Simulation summary

Formula	Symmetry	Method	Volume [Å³/atom]	experiment
CaZr(BO3)2	R-3	r2SCAN	11.3	-
Lu2CdO4	Fd-3m	r2SCAN	14.6	-
AgBiOTe	P4/nmm	r2SCAN+rVV10	20.9	-
RbAgGeF6	P312	r2SCAN+rVV10	17.6	-
orthorhombic inverse perovskite Ca3SiO	Pnma	r2SCAN	20.8	volume 20.98 Å³/atom (diffraction)
Cu3VTe3Se	R3m	r2SCAN	24.8	-
DyMoC2	Pnma	PBEsol	12.6	-
scheelite-type RbReO4	-	r2SCAN+rVV10	18.1	-